{"formula": "Zn₃S₂Se", "sg": "No. 119", "case": "-0.5% (100) biaxial strain", "xc": "DFT-HSE06", "calculated energy gap [eV]": 3.0}
{"formula": "MnZn6CoN2", "sg": "I4/mmm", "xc": "DFT (LDA)", "remark": "doubtful", "calculated energy gap [eV]": 0.0}
{"formula": "Li₂Bi₂O₂SSe", "sg": "No. 99", "xc": "HISS", "calculated energy gap [eV]": 2.4}
{"formula": "Cd₃S₂Se", "sg": "No. 36", "xc": "r²SCAN0", "calculated energy gap [eV]": 2.9}
{"formula": "CuAgHgSiSeTe3", "sg": "P1", "xc": "DFT (LDA)", "calculated energy gap [eV]": 0.0}
{"formula": "VW₃N₄", "sg": "No. 38", "xc": "DFT (LDA)", "calculated energy gap [eV]": 0.0}
{"formula": "CaSeO4", "sg": "I41/a", "xc": "DD-r²SCANH", "calculated energy gap [eV]": 7.3}
{"formula": "Sr₂YNbO₆", "sg": "No. 12", "xc": "DFT-PBEsol", "calculated energy gap [eV]": 3.3, "experiment": "Sr2YNbO6 (P21/c): band gap = 3.9 eV (powder, diffuse reflectance)"}
{"formula": "Bi₂SiO₅", "sg": "No. 36", "case": "[001], [010] shear strain component = +2.4%", "xc": "DFT-PBEsol", "calculated energy gap [eV]": 2.7}
{"formula": "Sr₄Ag₃AuP₂Sb₂", "sg": "No. 44", "xc": "HSE12s", "calculated energy gap [eV]": 0.0}
{"formula": "Au₃In", "sg": "No. 25", "case": "at the lattice parameters of Au₃Ag", "xc": "MS-PBEl", "calculated energy gap [eV]": 0.0}
{"formula": "Ge2S3", "sg": "R-3", "case": "+1% uniaxial strain along [0001]", "xc": "GAM", "calculated energy gap [eV]": 0.5}
{"formula": "orthorhombic perovskite LaYO₃", "case": "-2.4% (001) biaxial strain", "xc": "DD-r²SCANH", "calculated energy gap [eV]": 7.2}
{"formula": "Y₃Sc₂Ga₂N₇", "sg": "No. 166", "xc": "EV93", "calculated energy gap [eV]": 0.7}
{"formula": "SrCd₂N₂", "sg": "No. 164", "xc": "DFT-HSE06", "calculated energy gap [eV]": 0.5}
{"formula": "Rb₅NaO₂Te", "sg": "No. 123", "xc": "DFT-HSE06", "calculated energy gap [eV]": 1.6}
{"formula": "TiSnTaSe6", "sg": "P3m1", "case": "-2% biaxial strain in the (10-10) plane", "xc": "HSE06+D3(BJ)", "calculated energy gap [eV]": 0.0}
{"formula": "rock-salt LaO", "sg": "Fm-3m", "case": "+1.5% biaxial strain in the (001) plane", "xc": "rVV10", "calculated energy gap [eV]": 0.0, "experiment": "unstrained LaO (NaCl type, Fm-3m): band gap = 0 eV (metallic, no gap)"}
{"formula": "Mo₄CuAl₃", "sg": "No. 156", "case": "at the lattice parameters of Ti₄CuAl₃", "xc": "HISS+SOC", "calculated energy gap [eV]": 0.0}
{"formula": "Ba2IrPdO6", "sg": "Fm-3m", "case": "on the lattice of Ba2IrNiO6", "xc": "DFT-r2SCAN", "calculated energy gap [eV]": 0.0}
{"formula": "GaAl₄N₂P₃", "sg": "No. 119", "case": "+1.6% (001) biaxial strain", "xc": "WC", "remark": "doubtful: the gap is so narrow that the bands may be crossed or inverted", "calculated energy gap [eV]": 0.0}
{"formula": "AgAuAl₂O₄", "sg": "No. 187", "case": "pressure: 10 GPa", "xc": "DFT-HSE06", "calculated energy gap [eV]": 1.5}
{"formula": "NaSe", "sg": "No. 160", "xc": "GW (G₀W₀@HSE06)", "calculated energy gap [eV]": 2.5}
{"formula": "InGa₂Ge", "sg": "No. 47", "xc": "DFT-HSE06", "calculated energy gap [eV]": 0.0}